Relaxed structures from a DFT study of interstitial B in GeAsSe (Pnna)

They can include metastable forms and reference structures, such as a clean host or a free molecule. Learned potentials proposed many of the starting structures, and made any amorphous part.

A periodic cell (As32BGe32Se32, charge -2, atomic moments summing to 0.6 μB), relaxed in r2SCAN+rVV10:
97
Lattice="10.1717 10.1885 0 10.1717 -10.1885 0 10.1717 0 -11.9088" pbc="T T T"
Se 15.643 -1.583 -10.647
Se 20.74 -1.621 -10.579
Se 27.659 1.548 -10.606
Se 12.337 1.555 -10.581
Se 22.497 1.578 -10.63
Se 20.677 8.547 -10.573
Se 25.803 -1.611 -10.533
Se 17.474 1.618 -10.543
As 23.283 5.989 -10.466
As 18.238 -4.236 -10.378
As 25.017 4.226 -10.435
As 19.819 4.377 -10.422
As 19.977 -5.989 -10.345
As 23.335 -4.242 -10.309
As 14.92 4.211 -10.255
As 17.995 6 -10.097
Ge 11.413 -0.019 -9.079
Ge 16.55 -0.011 -9.128
Ge 21.608 0.008 -9.097
Ge 26.707 0.016 -9.079
Ge 14.198 -2.537 -9.007
Ge 23.912 2.572 -8.992
Ge 18.851 -7.644 -8.922
Ge 19.315 -2.573 -8.918
Ge 24.384 -2.551 -8.857
Ge 13.762 2.51 -8.936
Ge 21.589 5.158 -8.863
Ge 16.511 -5.093 -8.824
Ge 18.874 2.582 -8.839
Ge 19.271 7.668 -8.849
Ge 21.638 -5.107 -8.733
Ge 16.467 5.016 -8.482
As 13.122 -0.898 -7.522
As 18.197 -0.906 -7.508
As 23.298 -0.818 -7.485
As 14.867 0.844 -7.519
As 19.944 0.822 -7.46
As 9.767 0.897 -7.465
As 25.026 0.945 -7.516
As 8.016 -0.838 -7.443
Se 22.489 3.558 -7.363
Se 17.394 -6.672 -7.307
Se 10.597 -3.484 -7.262
Se 15.603 -3.502 -7.337
Se 12.351 3.465 -7.266
Se 20.732 -3.513 -7.243
Se 17.359 3.335 -7.09
Se 15.535 6.694 -7.111
Se 9.712 3.375 -4.785
Se 8.009 -3.539 -4.651
Se 18.144 -3.429 -4.745
Se 14.857 3.512 -4.66
Se 14.899 -6.759 -4.626
Se 13.198 -3.497 -4.593
Se 20.067 3.52 -4.65
Se 13.161 6.806 -4.635
As 7.181 0.801 -4.451
As 17.401 0.924 -4.458
As 5.448 -0.923 -4.377
As 10.603 -0.909 -4.432
As 20.789 -0.861 -4.408
As 15.656 -0.831 -4.424
As 12.315 0.869 -4.438
As 22.556 0.869 -4.37
Ge 9.113 5.194 -3.363
Ge 8.949 -5.101 -3.156
Ge 13.927 5.116 -3.18
Ge 14.143 -5.116 -3.13
Ge 11.181 2.588 -3.074
Ge 11.32 -7.607 -2.98
Ge 6.583 -2.576 -2.994
Ge 11.728 -2.542 -2.983
Ge 16.791 -2.503 -3.026
Ge 16.306 2.584 -3.017
Ge 11.61 7.579 -2.961
Ge 8.888 -0.018 -2.876
Ge 19.118 0.102 -2.879
Ge 6.339 2.617 -2.938
Ge 13.99 0.047 -2.815
Ge 3.846 -0.013 -2.722
B 10.684 5.891 -2.198
As 12.079 4.437 -1.693
As 10.634 -4.218 -1.561
As 17.413 4.23 -1.57
As 15.646 5.952 -1.585
As 12.41 -5.941 -1.54
As 15.806 -4.153 -1.527
As 7.636 4.578 -1.47
Se 8.021 -1.617 -1.354
Se 18.171 -1.448 -1.368
Se 9.813 1.578 -1.392
Se 9.836 -8.517 -1.343
Se 2.823 -1.597 -1.28
Se 13.078 -1.522 -1.306
Se 4.822 1.59 -1.304
Se 14.909 1.642 -1.33
As 9.505 6.282 -0.554

A periodic cell (As16BGe16Se16, charge -2, atomic moments summing to 0.6 μB), relaxed in r2SCAN+rVV10 with forces of up to 0.14 eV/Å left:
49
Lattice="10.1717 0 0 0 10.1885 0 0 0 11.9088" pbc="T T T"
As 9.816 4.476 1.23
Se 5.4 8.751 1.246
Se 7.425 1.626 1.426
As 3.05 5.962 1.403
Se 0.29 8.882 1.449
Se 2.033 1.695 1.489
As 4.757 4.172 1.535
As 7.977 6.061 1.524
Ge 6.385 0.06 2.803
Ge 4.018 7.714 2.878
Ge 3.602 2.608 3.015
Ge 1.287 5.166 2.965
Ge 9.078 7.711 2.972
Ge 1.141 0.16 3.088
Ge 8.857 2.66 3.143
Ge 6.387 5.08 3.145
As 4.696 0.92 4.414
As 2.958 9.326 4.428
Se 0.382 6.692 4.543
Se 5.434 6.739 4.542
As 7.894 9.224 4.477
Se 2.206 3.695 4.597
As 9.57 0.82 4.715
Se 7.127 3.479 4.691
Se 9.674 3.389 7.214
Se 7.937 6.543 7.234
Se 3.054 6.691 7.189
Se 4.782 3.407 7.284
As 2.175 0.767 7.427
As 0.424 9.187 7.372
As 7.219 0.838 7.534
As 5.478 9.256 7.516
Ge 3.833 5.04 8.693
Ge 1.045 2.475 8.779
Ge 9.021 5.072 8.784
Ge 1.439 7.428 8.817
Ge 6.601 7.569 8.902
Ge 6.15 2.482 9.016
Ge 8.967 10.089 9.012
Ge 3.766 10.084 9.114
B 0.571 5.745 9.761
As 1.998 4.281 10.133
As 5.486 5.91 10.329
As 7.268 4.215 10.385
Se 9.871 1.497 10.505
Se 8.066 8.517 10.532
Se 4.663 1.508 10.616
Se 2.767 8.486 10.552
As 0.489 6.406 11.687

A periodic cell (As32BGe32Se32, charge -2, atomic moments summing to 0.6 μB), relaxed in r2SCAN+rVV10:
97
Lattice="10.1717 10.1885 0 10.1717 -10.1885 0 10.1717 0 -11.9088" pbc="T T T"
As 19.951 4.486 -10.682
Se 15.594 -1.507 -10.632
Se 25.77 -1.501 -10.585
Se 22.433 1.581 -10.567
As 13.149 -4.146 -10.493
Se 20.711 -1.606 -10.533
Se 10.542 -1.265 -10.495
Se 17.583 1.614 -10.513
Se 27.634 1.635 -10.544
As 14.847 -5.959 -10.414
Se 12.34 1.741 -10.446
As 18.142 6.119 -10.362
As 19.964 -5.968 -10.287
As 18.218 -4.218 -10.344
As 23.319 -4.209 -10.332
As 14.928 4.267 -10.298
Ge 16.591 0.029 -9.124
Ge 26.688 0.057 -9.063
Ge 14.161 -2.455 -8.991
Ge 21.534 0.021 -9.012
Ge 23.884 2.585 -8.975
Ge 21.593 5.175 -8.956
Ge 19.305 7.782 -8.958
Ge 19.285 -2.566 -8.883
Ge 24.388 -2.503 -8.916
Ge 11.422 0.205 -8.895
Ge 18.82 -7.583 -8.842
Ge 16.477 -5.05 -8.793
Ge 13.849 2.634 -8.844
Ge 19.03 2.656 -8.816
Ge 21.651 -5.063 -8.706
Ge 16.604 5.124 -8.685
As 18.141 -0.944 -7.467
As 13.166 -0.788 -7.454
As 23.293 -0.829 -7.483
As 14.952 0.927 -7.486
As 24.996 0.953 -7.499
Se 10.566 -3.46 -7.375
As 8.003 -0.826 -7.444
As 19.868 0.782 -7.36
Se 22.467 3.624 -7.378
Se 15.559 -3.451 -7.32
As 9.684 0.986 -7.327
Se 15.654 6.762 -7.259
Se 17.369 -6.589 -7.244
Se 20.716 -3.492 -7.214
Se 17.339 3.46 -7.201
Se 12.425 3.591 -7.186
Se 9.65 3.395 -4.661
Se 14.939 3.46 -4.685
Se 19.975 3.476 -4.673
Se 13.227 6.754 -4.714
Se 14.894 -6.718 -4.593
Se 18.139 -3.555 -4.629
Se 7.995 -3.523 -4.643
Se 13.075 -3.542 -4.626
As 20.739 -0.942 -4.46
As 12.299 0.8 -4.453
As 5.466 -0.893 -4.368
As 10.544 -0.934 -4.416
As 15.649 -0.911 -4.402
As 17.391 0.834 -4.421
As 22.483 0.819 -4.43
As 7.205 0.866 -4.364
Ge 8.896 -5.132 -3.172
Ge 13.988 5.072 -3.244
Ge 14.002 -5.11 -3.118
Ge 11.203 2.518 -3.083
Ge 9.027 5.113 -3.119
Ge 11.606 7.463 -3.073
Ge 11.231 -7.671 -3.018
Ge 6.582 -2.57 -2.971
Ge 11.658 -2.578 -2.975
Ge 16.759 -2.573 -2.974
Ge 16.307 2.512 -2.986
Ge 6.136 2.531 -2.902
Ge 3.758 -0.064 -2.774
Ge 8.904 -0.016 -2.798
Ge 13.972 -0.019 -2.816
Ge 19.097 -0.038 -2.85
B 10.743 5.78 -2.136
As 12.183 4.325 -1.756
As 12.306 -6.002 -1.551
As 10.56 -4.256 -1.558
As 17.393 4.201 -1.564
As 15.634 5.932 -1.591
As 15.681 -4.233 -1.522
As 7.281 4.237 -1.525
Se 9.81 -8.615 -1.352
Se 7.999 -1.61 -1.309
Se 13.048 -1.591 -1.31
Se 18.152 -1.568 -1.326
Se 4.678 1.546 -1.28
Se 9.865 1.56 -1.336
Se 14.868 1.581 -1.325
Se 12.94 8.523 -1.345
As 10.468 6.46 -0.244

A periodic cell (As16BGe16Se16, charge +1), relaxed in r2SCAN+rVV10:
49
Lattice="10.1717 0 0 0 10.1885 0 0 0 11.9088" pbc="T T T"
Se 0.332 8.636 1.224
Se 2.169 1.617 1.349
Se 7.248 1.606 1.337
Se 5.482 8.582 1.312
As 9.778 4.188 1.524
As 3 5.91 1.507
As 8.011 5.899 1.506
As 4.716 4.16 1.595
Ge 6.322 0.016 2.813
Ge 9.03 7.689 2.826
Ge 1.248 10.174 2.783
Ge 4.051 7.611 2.95
Ge 3.573 2.536 3.038
Ge 8.686 2.534 2.988
Ge 1.296 5.061 3.076
Ge 6.366 5.075 3.179
As 4.651 0.842 4.44
As 9.754 0.84 4.408
Se 0.457 6.831 4.437
As 2.911 9.262 4.375
As 7.991 9.279 4.387
Se 5.447 6.676 4.646
Se 2.143 3.547 4.674
Se 7.321 3.523 4.673
Ge 0.251 6.001 7.066
Se 4.707 3.486 7.326
Se 7.794 6.172 7.392
Se 3.128 6.837 7.41
As 7.261 0.872 7.539
As 2.208 0.962 7.532
Se 9.589 3.567 7.496
As 0.482 9.361 7.529
As 5.542 9.293 7.551
B 8.704 4.954 8.782
Ge 3.876 5.095 8.853
Ge 1.073 2.572 9.027
Ge 6.191 2.565 8.969
Ge 6.61 7.596 9.001
Ge 1.571 7.764 9.043
Ge 8.941 0.006 9.12
Ge 3.872 0.045 9.176
As 0.169 5.96 10.018
As 7.434 4.221 10.295
As 2.019 4.382 10.364
As 5.601 5.885 10.447
Se 9.834 1.578 10.645
Se 8.096 8.542 10.571
Se 4.771 1.655 10.652
Se 2.933 8.707 10.732

A periodic cell (As16BGe16Se16, net moment 1 μB), relaxed in HSE06:
49
Lattice="10.1717 0 0 0 10.1885 0 0 0 11.9088" pbc="T T T"
Se 5.433 8.528 1.311
Se 2.127 1.524 1.368
Se 7.221 1.554 1.383
Se 0.4 8.491 1.399
As 2.947 5.832 1.587
As 4.704 4.129 1.65
As 9.722 4.147 1.671
As 7.958 5.832 1.735
Ge 6.332 10.101 2.812
Ge 1.248 10.142 2.877
Ge 3.564 2.453 3.008
Ge 9.127 7.543 3.047
Ge 4.015 7.563 2.957
Ge 8.612 2.468 3.072
Ge 1.27 5.011 3.211
Ge 6.301 4.976 3.322
As 4.664 0.777 4.415
As 2.929 9.221 4.415
As 7.985 9.219 4.415
As 9.718 0.785 4.458
Se 2.177 3.412 4.674
Se 0.405 6.626 4.688
Se 5.408 6.68 4.661
Se 7.2 3.359 4.774
Se 7.918 6.633 7.097
Se 9.759 3.315 7.192
Se 3.143 6.737 7.232
Se 4.688 3.412 7.392
As 0.562 9.374 7.401
As 7.26 0.858 7.549
As 5.489 9.308 7.547
As 2.268 0.963 7.568
Ge 9.03 5.118 8.533
Ge 3.787 5.091 8.793
Ge 6.562 7.513 8.796
Ge 1.521 7.564 8.757
Ge 1.044 2.613 8.938
Ge 6.186 2.517 9.015
Ge 9.059 10.187 8.988
Ge 3.834 10.157 9.184
B 0.458 5.976 9.566
As 7.384 4.283 10.255
As 1.831 4.558 10.25
As 5.556 5.908 10.334
Se 2.839 8.502 10.53
Se 8.1 8.505 10.468
Se 9.841 1.546 10.574
Se 4.817 1.504 10.687
As 9.583 6.662 11.181

A periodic cell (As16BGe16Se16, charge -2, net moment 1 μB), relaxed in HSE06 with forces of up to 0.12 eV/Å left:
49
Lattice="10.1717 0 0 0 10.1885 0 0 0 11.9088" pbc="T T T"
As 9.836 4.513 1.218
Se 5.463 8.689 1.308
As 3.136 5.91 1.434
Se 0.126 8.926 1.377
Se 2.043 1.649 1.476
Se 7.364 1.607 1.456
As 7.962 6.029 1.542
As 4.791 4.105 1.611
Ge 6.374 0.037 2.856
Ge 1.319 5.149 2.934
Ge 4.081 7.639 2.917
Ge 1.133 0.095 3.021
Ge 3.567 2.555 3.038
Ge 9.049 7.701 2.96
Ge 8.868 2.632 3.097
Ge 6.422 5.019 3.201
As 4.637 0.851 4.425
As 2.927 9.253 4.387
Se 0.443 6.73 4.461
As 7.917 9.227 4.492
Se 2.139 3.649 4.578
Se 5.483 6.689 4.585
As 9.605 0.805 4.658
Se 7.181 3.407 4.71
Se 7.968 6.587 7.231
Se 3.061 6.78 7.219
Se 9.641 3.39 7.251
Se 4.764 3.453 7.271
As 0.417 9.232 7.407
As 2.159 0.791 7.455
As 7.207 0.857 7.542
As 5.48 9.285 7.517
Ge 3.829 5.093 8.671
Ge 1.026 2.501 8.8
Ge 9.012 5.109 8.783
Ge 1.427 7.471 8.837
Ge 6.609 7.593 8.879
Ge 6.126 2.523 8.986
Ge 8.948 10.126 9.028
Ge 3.764 10.103 9.109
B 0.546 5.798 9.754
As 1.987 4.34 10.107
As 5.485 5.941 10.294
As 7.248 4.247 10.352
Se 9.866 1.515 10.516
Se 8.049 8.537 10.514
Se 4.666 1.535 10.585
Se 2.772 8.508 10.552
As 0.595 6.381 11.704

A periodic cell (As16BGe16Se16, charge -1, net moment 2 μB), relaxed in HSE06 with forces of up to 0.20 eV/Å left:
49
Lattice="10.1717 0 0 0 10.1885 0 0 0 11.9088" pbc="T T T"
Se 5.458 8.529 1.316
Se 7.262 1.535 1.398
Se 2.059 1.571 1.386
Se 0.337 8.596 1.374
As 2.967 5.852 1.507
As 4.706 4.126 1.613
As 9.691 4.192 1.58
As 7.916 5.869 1.694
Ge 6.334 10.113 2.823
Ge 4.006 7.572 2.93
Ge 1.191 10.182 2.908
Ge 3.547 2.477 2.987
Ge 9.098 7.579 3.002
Ge 8.638 2.485 3.101
Ge 1.262 5.047 3.105
Ge 6.291 4.98 3.296
As 4.64 0.796 4.398
As 2.913 9.231 4.386
As 7.963 9.204 4.434
As 9.681 0.779 4.534
Se 2.155 3.479 4.622
Se 0.4 6.643 4.611
Se 5.36 6.653 4.654
Se 7.146 3.356 4.762
Se 9.737 3.373 7.202
Se 7.999 6.658 7.203
Se 4.755 3.442 7.286
Se 3.068 6.781 7.256
As 2.194 0.84 7.511
As 7.247 0.875 7.517
As 0.462 9.276 7.482
As 5.5 9.309 7.524
Ge 3.847 5.092 8.701
Ge 9.076 5.124 8.658
Ge 1.066 2.554 8.854
Ge 1.482 7.515 8.886
Ge 6.626 7.609 8.876
Ge 6.184 2.546 8.964
Ge 8.96 10.185 9.05
Ge 3.818 10.145 9.137
B 0.577 5.817 9.712
As 1.999 4.399 10.17
As 7.344 4.287 10.284
As 5.544 5.939 10.29
Se 9.847 1.591 10.537
Se 8.05 8.584 10.521
Se 4.749 1.566 10.6
Se 2.853 8.54 10.57
As 9.979 6.283 11.528

A periodic cell (As16BGe16Se16, net moment 1 μB), relaxed in DD-RSH-CAM:
49
Lattice="10.1717 0 0 0 10.1885 0 0 0 11.9088" pbc="T T T"
Se 5.434 8.529 1.309
Se 2.125 1.524 1.367
Se 7.219 1.556 1.382
Se 0.404 8.491 1.398
As 4.706 4.127 1.644
As 2.947 5.832 1.579
As 9.723 4.147 1.664
As 7.958 5.832 1.728
Ge 6.331 10.101 2.812
Ge 1.248 10.142 2.879
Ge 3.563 2.453 3.009
Ge 9.129 7.543 3.046
Ge 4.017 7.563 2.956
Ge 8.61 2.47 3.072
Ge 1.271 5.011 3.21
Ge 6.301 4.975 3.323
As 4.665 0.778 4.422
As 2.929 9.219 4.422
As 7.984 9.217 4.421
As 9.717 0.787 4.465
Se 2.177 3.413 4.676
Se 0.406 6.625 4.689
Se 5.409 6.681 4.662
Se 7.199 3.359 4.778
Se 7.916 6.63 7.094
Se 9.756 3.313 7.19
Se 3.147 6.737 7.23
Se 4.689 3.411 7.391
As 0.562 9.374 7.393
As 7.261 0.86 7.543
As 5.489 9.308 7.54
As 2.27 0.965 7.56
Ge 9.028 5.116 8.532
Ge 3.787 5.09 8.793
Ge 6.562 7.512 8.795
Ge 1.524 7.565 8.756
Ge 1.043 2.612 8.938
Ge 6.185 2.517 9.017
Ge 9.059 10.187 8.988
Ge 3.834 10.157 9.184
B 0.456 5.977 9.568
As 7.386 4.283 10.264
As 1.83 4.558 10.255
As 5.555 5.908 10.342
Se 2.841 8.502 10.532
Se 8.098 8.505 10.468
Se 9.843 1.544 10.576
Se 4.816 1.503 10.69
As 9.581 6.667 11.185

A periodic cell (As16BGe16Se16, charge -2, net moment 1 μB), relaxed in DD-RSH-CAM with forces of up to 0.11 eV/Å left:
49
Lattice="10.1717 0 0 0 10.1885 0 0 0 11.9088" pbc="T T T"
As 9.834 4.504 1.223
Se 5.464 8.689 1.306
As 3.133 5.908 1.425
Se 0.121 8.929 1.374
Se 7.362 1.609 1.453
Se 2.04 1.65 1.475
As 7.962 6.025 1.538
As 4.793 4.1 1.606
Ge 6.374 0.038 2.856
Ge 1.32 5.147 2.937
Ge 4.082 7.637 2.916
Ge 1.133 0.095 3.019
Ge 3.565 2.554 3.039
Ge 9.05 7.7 2.959
Ge 8.864 2.632 3.096
Ge 6.421 5.019 3.201
As 4.638 0.852 4.433
As 2.927 9.252 4.391
Se 0.444 6.731 4.463
As 7.918 9.227 4.497
Se 2.142 3.65 4.583
Se 5.485 6.691 4.588
As 9.606 0.809 4.663
Se 7.182 3.409 4.713
Se 9.641 3.389 7.249
Se 7.965 6.584 7.226
Se 3.064 6.779 7.216
Se 4.766 3.454 7.268
As 2.161 0.793 7.449
As 0.417 9.232 7.399
As 7.209 0.859 7.537
As 5.479 9.285 7.51
Ge 3.83 5.093 8.67
Ge 1.025 2.502 8.801
Ge 9.009 5.109 8.78
Ge 1.431 7.473 8.835
Ge 6.609 7.593 8.877
Ge 6.125 2.524 8.987
Ge 8.95 10.127 9.027
Ge 3.765 10.103 9.11
B 0.544 5.8 9.757
As 1.987 4.341 10.111
As 5.484 5.942 10.3
As 7.248 4.246 10.361
Se 9.865 1.516 10.518
Se 8.052 8.535 10.513
Se 4.663 1.537 10.586
Se 2.772 8.508 10.555
As 0.595 6.384 11.709

A periodic cell (As16BGe16Se16, charge -1, net moment 2 μB), relaxed in DD-RSH-CAM with forces of up to 0.19 eV/Å left:
49
Lattice="10.1717 0 0 0 10.1885 0 0 0 11.9088" pbc="T T T"
Se 5.459 8.53 1.314
Se 7.261 1.537 1.397
Se 2.056 1.572 1.385
Se 0.34 8.597 1.373
As 2.966 5.852 1.499
As 4.708 4.123 1.607
As 9.691 4.191 1.574
As 7.916 5.869 1.688
Ge 6.334 10.114 2.823
Ge 4.008 7.571 2.929
Ge 1.19 10.184 2.909
Ge 3.545 2.476 2.987
Ge 9.101 7.579 3
Ge 8.636 2.486 3.103
Ge 1.262 5.046 3.105
Ge 6.29 4.979 3.297
As 4.641 0.797 4.405
As 2.912 9.23 4.392
As 7.962 9.202 4.439
As 9.68 0.781 4.541
Se 2.155 3.479 4.624
Se 0.401 6.642 4.612
Se 5.36 6.654 4.655
Se 7.143 3.355 4.766
Se 9.736 3.372 7.201
Se 7.997 6.656 7.2
Se 4.755 3.442 7.284
Se 3.071 6.781 7.254
As 2.196 0.841 7.503
As 7.248 0.876 7.51
As 0.462 9.275 7.474
As 5.5 9.309 7.517
Ge 3.849 5.091 8.7
Ge 9.075 5.124 8.657
Ge 1.065 2.553 8.854
Ge 1.485 7.516 8.885
Ge 6.627 7.609 8.876
Ge 6.183 2.546 8.965
Ge 8.96 10.185 9.049
Ge 3.818 10.145 9.136
B 0.576 5.818 9.714
As 2 4.399 10.173
As 7.345 4.285 10.292
As 5.543 5.94 10.297
Se 9.848 1.591 10.539
Se 8.051 8.584 10.521
Se 4.748 1.567 10.602
Se 2.854 8.541 10.572
As 9.979 6.285 11.534

A periodic cell (As16BGe16Se16, charge +1), relaxed in HSE06:
49
Lattice="10.1717 0 0 0 10.1885 0 0 0 11.9088" pbc="T T T"
Se 0.339 8.626 1.239
Se 7.239 1.602 1.342
Se 5.505 8.565 1.321
Se 2.159 1.62 1.353
As 9.771 4.178 1.545
As 3.005 5.898 1.531
As 8.02 5.89 1.533
As 4.716 4.156 1.605
Ge 6.331 0.005 2.809
Ge 9.05 7.678 2.839
Ge 1.253 10.17 2.777
Ge 4.067 7.606 2.946
Ge 3.569 2.526 3.028
Ge 8.669 2.525 2.99
Ge 1.297 5.047 3.085
Ge 6.365 5.069 3.183
As 4.649 0.826 4.416
As 9.752 0.828 4.388
Se 0.476 6.825 4.434
As 2.919 9.258 4.354
As 8.001 9.276 4.374
Se 5.456 6.676 4.636
Se 2.142 3.522 4.661
Se 7.293 3.5 4.663
Ge 0.223 6.039 7.092
Se 4.691 3.491 7.341
Se 7.79 6.172 7.397
Se 3.128 6.854 7.431
As 2.207 0.96 7.541
Se 9.585 3.6 7.498
As 0.494 9.367 7.546
As 7.248 0.872 7.556
As 5.535 9.3 7.566
B 8.703 4.965 8.78
Ge 3.871 5.104 8.855
Ge 1.06 2.581 9.01
Ge 6.179 2.576 8.97
Ge 6.62 7.605 8.996
Ge 8.942 0.012 9.111
Ge 1.581 7.773 9.058
Ge 3.868 0.051 9.181
As 0.169 5.962 10.011
As 7.434 4.23 10.283
As 2.011 4.383 10.343
As 5.611 5.891 10.426
Se 8.129 8.528 10.545
Se 9.816 1.597 10.618
Se 4.76 1.665 10.642
Se 2.936 8.719 10.736

A periodic cell (As16BGe16Se16, charge +1), relaxed in DD-RSH-CAM:
49
Lattice="10.1717 0 0 0 10.1885 0 0 0 11.9088" pbc="T T T"
Se 0.34 8.632 1.229
Se 7.242 1.6 1.342
Se 5.51 8.566 1.318
Se 2.157 1.621 1.353
As 9.78 4.171 1.539
As 3.012 5.902 1.526
As 8.028 5.889 1.528
As 4.72 4.151 1.598
Ge 6.334 0.003 2.81
Ge 9.056 7.683 2.832
Ge 1.253 10.169 2.775
Ge 4.074 7.609 2.946
Ge 3.568 2.526 3.029
Ge 8.674 2.522 2.991
Ge 1.301 5.052 3.081
Ge 6.367 5.071 3.18
As 4.652 0.825 4.421
As 9.761 0.828 4.399
Se 0.48 6.831 4.429
As 2.92 9.258 4.357
As 8.008 9.277 4.377
Se 5.46 6.677 4.637
Se 2.142 3.528 4.659
Se 7.295 3.502 4.66
Ge 0.207 6.063 7.093
Se 4.685 3.48 7.344
Se 7.776 6.162 7.395
Se 3.128 6.846 7.441
As 7.245 0.867 7.548
As 2.21 0.96 7.539
Se 9.586 3.61 7.494
As 0.495 9.364 7.536
As 5.528 9.292 7.556
B 8.695 4.964 8.781
Ge 3.874 5.095 8.864
Ge 1.051 2.582 9.007
Ge 6.178 2.569 8.973
Ge 6.612 7.599 8.998
Ge 8.941 0.008 9.106
Ge 1.584 7.774 9.062
Ge 3.871 0.054 9.183
As 0.158 5.971 10.02
As 7.43 4.229 10.287
As 2.001 4.386 10.346
As 5.604 5.894 10.447
Se 8.128 8.524 10.543
Se 9.807 1.596 10.616
Se 4.766 1.661 10.652
Se 2.941 8.722 10.738

A periodic cell (As16BGe16Se16, atomic moments summing to 0.6 μB), relaxed in HSE06:
49
Lattice="10.1717 0 0 0 10.1885 0 0 0 11.9088" pbc="T T T"
Se 5.432 8.529 1.31
Se 2.128 1.524 1.37
Se 7.22 1.554 1.384
Se 0.395 8.492 1.397
As 2.945 5.831 1.59
As 4.701 4.13 1.652
As 9.723 4.146 1.674
As 7.962 5.832 1.735
Ge 6.329 10.101 2.814
Ge 1.248 10.139 2.876
Ge 3.562 2.454 3.013
Ge 9.126 7.545 3.048
Ge 4.019 7.56 2.957
Ge 8.611 2.467 3.073
Ge 1.269 5.011 3.214
Ge 6.302 4.976 3.318
As 4.662 0.775 4.415
As 2.931 9.217 4.412
As 7.981 9.217 4.417
As 9.715 0.779 4.455
Se 2.17 3.408 4.677
Se 0.405 6.629 4.69
Se 5.414 6.681 4.66
Se 7.197 3.36 4.773
Se 7.917 6.634 7.094
Se 9.755 3.318 7.19
Se 3.144 6.737 7.227
Se 4.692 3.413 7.392
As 0.562 9.379 7.403
As 7.26 0.859 7.552
As 2.269 0.964 7.566
As 5.492 9.309 7.551
Ge 9.027 5.12 8.534
Ge 3.788 5.093 8.791
Ge 6.566 7.514 8.797
Ge 1.522 7.565 8.753
Ge 1.042 2.615 8.933
Ge 6.188 2.519 9.017
Ge 9.058 10.187 8.99
Ge 3.835 10.159 9.184
B 0.46 5.976 9.564
As 1.832 4.557 10.245
As 7.384 4.285 10.258
As 5.558 5.908 10.333
Se 2.836 8.505 10.528
Se 8.105 8.501 10.47
Se 9.842 1.548 10.572
Se 4.821 1.502 10.688
As 9.587 6.657 11.182

A periodic cell (As16BGe16Se16, charge -1), relaxed in HSE06 with forces of up to 0.14 eV/Å left:
49
Lattice="10.1717 0 0 0 10.1885 0 0 0 11.9088" pbc="T T T"
Se 0.354 8.479 1.333
Se 5.438 8.543 1.305
Se 2.084 1.529 1.37
Se 7.227 1.58 1.404
As 2.953 5.856 1.556
As 4.706 4.149 1.654
As 9.699 4.162 1.691
As 7.93 5.84 1.772
Ge 6.321 10.12 2.814
Ge 4.014 7.58 2.949
Ge 1.211 10.108 2.852
Ge 3.543 2.463 2.985
Ge 9.123 7.561 3.029
Ge 8.61 2.479 3.113
Ge 1.277 5.041 3.188
Ge 6.289 4.97 3.361
As 4.651 0.805 4.408
As 2.925 9.245 4.399
As 7.977 9.226 4.405
As 9.718 0.776 4.475
Se 2.189 3.453 4.657
Se 0.426 6.661 4.669
Se 5.381 6.693 4.672
Se 7.172 3.337 4.814
Se 7.936 6.626 7.073
Se 9.799 3.279 7.165
Se 3.116 6.684 7.273
Se 4.68 3.347 7.439
As 0.594 9.341 7.431
As 7.231 0.85 7.491
As 5.464 9.299 7.492
As 2.282 0.947 7.596
Ge 9.098 5.12 8.492
Ge 3.807 5.049 8.829
Ge 1.529 7.542 8.829
Ge 6.556 7.529 8.752
Ge 9.027 10.185 8.928
Ge 1.049 2.608 8.95
Ge 6.296 2.541 9.058
Ge 3.873 10.14 9.188
B 0.446 5.968 9.612
As 7.545 4.444 10.311
As 1.823 4.555 10.287
As 5.605 5.93 10.322
Se 8.06 8.52 10.416
Se 9.809 1.527 10.541
Se 2.888 8.487 10.555
Se 4.906 1.433 10.691
As 9.351 6.568 11.145

A periodic cell (As16BGe16Se16, charge -2, atomic moments summing to 0.5 μB), relaxed in HSE06:
49
Lattice="10.1717 0 0 0 10.1885 0 0 0 11.9088" pbc="T T T"
As 9.836 4.506 1.219
Se 5.46 8.685 1.31
As 3.133 5.91 1.432
Se 0.124 8.924 1.371
Se 2.044 1.645 1.473
Se 7.356 1.602 1.459
As 7.966 6.025 1.542
As 4.786 4.104 1.607
Ge 6.367 0.033 2.86
Ge 1.316 5.154 2.934
Ge 4.079 7.633 2.919
Ge 1.129 0.093 3.017
Ge 3.564 2.555 3.038
Ge 9.047 7.702 2.958
Ge 8.867 2.632 3.091
Ge 6.42 5.016 3.195
As 4.634 0.855 4.428
As 2.927 9.257 4.379
Se 0.441 6.736 4.463
As 7.919 9.23 4.492
Se 2.137 3.653 4.577
Se 5.483 6.683 4.586
As 9.605 0.809 4.658
Se 7.18 3.406 4.706
Se 9.642 3.388 7.25
Se 7.974 6.591 7.23
Se 3.062 6.784 7.22
Se 4.767 3.459 7.268
As 0.418 9.233 7.412
As 2.16 0.792 7.458
As 7.207 0.856 7.544
As 5.481 9.284 7.52
Ge 3.832 5.098 8.672
Ge 1.027 2.503 8.802
Ge 9.012 5.107 8.783
Ge 1.428 7.471 8.84
Ge 6.614 7.595 8.88
Ge 6.126 2.525 8.984
Ge 8.95 10.129 9.029
Ge 3.764 10.102 9.11
B 0.547 5.795 9.758
As 1.991 4.341 10.108
As 5.491 5.942 10.294
As 7.249 4.245 10.352
Se 9.866 1.516 10.519
Se 8.056 8.537 10.516
Se 4.665 1.536 10.583
Se 2.772 8.508 10.555
As 0.597 6.377 11.707
